Crystal  Symmetry  System  Theory  Remark  Highest zone-center phonon frequency [cm-1]  experiment
kawazulite (Bi<sub>2</sub>Te<sub>2</sub>Se)  -  -  HSE06+D3(BJ)  without LO-TO splitting  162  highest zone-centre phonon = 155 cm⁻¹ (at 10 K, by Raman scattering, on a single crystal)
cubic Ge4 Hf4 Pd1 Pt3  P-43m  on the lattice of Ti4PdPt3Ge4  PET-MAD-S 1.6 (machine-learned potential)  without LO-TO splitting  255  -
rhombohedral Cd3 S6 Se1 Zn4  R3m  -  r2SCAN  without LO-TO splitting  339  -
tetragonal Ge1 Ni2 Si1 V2  P4mm  -  MACE-MPA-0 (machine-learned potential)  without LO-TO splitting  389  -
monoclinic Au4 Sb1 Sn1  C2/m  -  PBEsol  without LO-TO splitting  127  -
orthorhombic Be4 Mg1 S2 Se3  Imm2  on the lattice of CdBe4S2Se3  r2SCAN  without LO-TO splitting  595  -
SnWO5  Amm2  -  PBEsol  without LO-TO splitting  894  -
tetragonal As2 Ge2 Ti1 Zr1  P4mm  -  MACE-MPA-0 (machine-learned potential)  without LO-TO splitting  270  -
triclinic Cd4 S1 Se2 Te3 Zn2  P1  -1% biaxial strain in the (100) plane  HSE06  without LO-TO splitting  282  -
monoclinic Cd1 Se3 Te1 Zn3  Cm  +1.5% uniaxial strain along [001]  PBEsol  without LO-TO splitting  201  -
ThCr2Si2-type SrRh<sub>2</sub>As<sub>2</sub>  -  +3.6% uniaxial strain along [001], other dimensions held  PBEsol  without LO-TO splitting  246  -
hexagonal La2 Ni3 Si1  P-6m2  -  SevenNet-l3i5 (machine-learned potential)  without LO-TO splitting  296  -
tetragonal Co1 Ga5 La1  P4/mmm  -  r2SCAN  without LO-TO splitting  232  -
trigonal Bi1 Br6 Cs1 Pb1  P312  -  LDA  doubtful: it relaxed to a cell whose proportions differ from the given one's by over 8%; without LO-TO splitting  152  -
orthorhombic Co1 Ru1 W1  Imm2  -  PBEsol  without LO-TO splitting  209  -
cubic B1 Be1 Ga1  F-43m  -  HSE06  without LO-TO splitting  460  -
hexagonal Ag1 Cu1  P6<sub>3</sub>/mmc  -  BEEF-vdW  without LO-TO splitting  243  -
tetragonal Al1 Au1 Se2  I-42d  -  r2SCAN  without LO-TO splitting  350  -
tetragonal Ca1 Ga2 Ni1 Ru1  I-4m2  -  SevenNet-l3i5 (machine-learned potential)  without LO-TO splitting  262  -
rhombohedral Hf3 S2 Se1 Te3  R3  -1% biaxial strain in the (0001) plane  r²SCAN+D3(BJ)  without LO-TO splitting  285  -
cubic ordered GaSb<sub>0.75</sub>P<sub>0.25</sub>  P-43m  -  r2SCAN  without LO-TO splitting  309  -
orthorhombic Mo1 N2 Nb1  Pnnm  -  PET-MAD-S 1.6 (machine-learned potential)  without LO-TO splitting  580  -
rhombohedral Ga2 Mg1 O4  R3m  -  PBEsol  without LO-TO splitting  697  Ga2 Mg1 O4 (alloy, Fd-3m): highest zone-centre phonon = 752.2 cm⁻¹ (Raman)
monoclinic Ge6 S1 Se2 Te3  C2  on the lattice of Sn6Se2Te3S  r2SCAN  without LO-TO splitting  277  -